DFT results

When PbTiF<sub>6</sub> (space group Fm-3m) is calculated with r²SCAN+U, the energy of formation is -3.24 eV per atom. We ran HSE06 on LiCaSb (space group F-43m) and found that its energy of formation is -0.89 eV per atom. We ran r²SCANh on SrPbSe2 (space group R-3m) and found that its energy of formation is -1.53 eV per atom. When Li<sub>4</sub>SeO<sub>5</sub> (space group I4) is calculated with r2SCAN, the energy of formation is -1.70 eV per atom. When Na2PbP4O12 (space group I4/mcm) is calculated with r2SCAN, the energy of formation is -2.29 eV per atom. Measurements on LiNiO2 (R-3m) find a formation enthalpy of -593.2 kJ/mol (powder, 298 K, high-temperature oxide melt drop solution calorimetry). When LiNiO2 (space group Pmmn) is calculated with r²SCAN+U, the energy of formation is -1.50 eV per atom. We ran r2SCAN on LuScSnI2 (space group P2/m) and found that its energy of formation is -1.12 eV per atom. We ran r2SCAN on Ni2TiIrO6 (space group R3) and found that its energy of formation is -1.68 eV per atom. We ran r2SCAN on Zr<sub>3</sub>BeC<sub>3</sub> (space group R3m) and found that its energy of formation is -0.84 eV per atom. When Rb<sub>2</sub>KFeF<sub>6</sub> (space group Fm-3m) is calculated with r2SCAN, the energy of formation is -2.93 eV per atom. We ran r²SCAN+rVV10 on SiPN<sub>3</sub> (space group Pna2<sub>1</sub>) and found that its energy of formation is -0.86 eV per atom. When PdPb<sub>5</sub>Bi<sub>4</sub> (space group I-4) is calculated with r2SCAN, the energy of formation is -0.02 eV per atom. When Co<sub>5</sub>Se<sub>4</sub> (space group R3m) is calculated with r2SCAN, the energy of formation is -0.11 eV per atom. When LaThAl<sub>2</sub> (space group Pmmn) is calculated with PBEsol, the energy of formation is -0.28 eV per atom. We ran r²SCAN+U on AgFe<sub>2</sub>F<sub>3</sub> (space group C2) and found that its energy of formation is -1.38 eV per atom. When Na<sub>2</sub>CaHfO<sub>4</sub> (space group C2/m) is calculated with HSE06, the energy of formation is -2.73 eV per atom. We ran r2SCAN on Ta<sub>4</sub>PtP (space group P4/mcc) and found that its energy of formation is -0.57 eV per atom. We ran PBEsol on ordered RbCdBr<sub>2.5</sub>Cl<sub>0.5</sub> (space group P4/m) and found that its energy of formation is -1.25 eV per atom. We ran r2SCAN on Ca<sub>2</sub>PtAu (space group P4/mmm) and found that its energy of formation is -0.89 eV per atom. When MnO(SO<sub>4</sub>) (space group C2/c) is calculated with r²SCAN+rVV10, the energy of formation is -1.58 eV per atom. We ran PBEsol on Sr<sub>2</sub>CuF<sub>6</sub> (space group Cmce) and found that its energy of formation is -3.14 eV per atom. When LaB<sub>2</sub>C<sub>2</sub> (space group P4/mbm) is calculated with PBE, the energy of formation is -0.44 eV per atom. When MgRh6As4 (space group P-6m2) is calculated with PBE, the energy of formation is -0.52 eV per atom. When LaGdFe2O6 (space group Pmn21) is calculated with r²SCAN+U, the energy of formation is -2.82 eV per atom. When Sr<sub>2</sub>GeP<sub>4</sub> (space group Fdd2) is calculated with r2SCAN, the energy of formation is -0.55 eV per atom. We ran r2SCAN on Th<sub>2</sub>AlAs (space group Cmcm) and found that its energy of formation is -0.95 eV per atom. When Cr3F8 (space group P-1) is calculated with r²SCAN+U, the energy of formation is -2.93 eV per atom. When CdGa<sub>4</sub>Sb<sub>4</sub>Te (space group Imm2) is calculated with r2SCAN, the energy of formation is -0.27 eV per atom. When GdPtGe (space group Pnma) is calculated with r2SCAN, the energy of formation is -1.17 eV per atom. When Cs<sub>2</sub>LiLuF<sub>6</sub> (space group Fm-3m) is calculated with r²SCAN0, the energy of formation is -3.64 eV per atom. We ran r²SCAN+rVV10 on CsNaPtSb<sub>2</sub> (space group Cmcm) and found that its energy of formation is -0.55 eV per atom. We ran r2SCAN on ThGeSi (space group P-6m2) and found that its energy of formation is -0.55 eV per atom.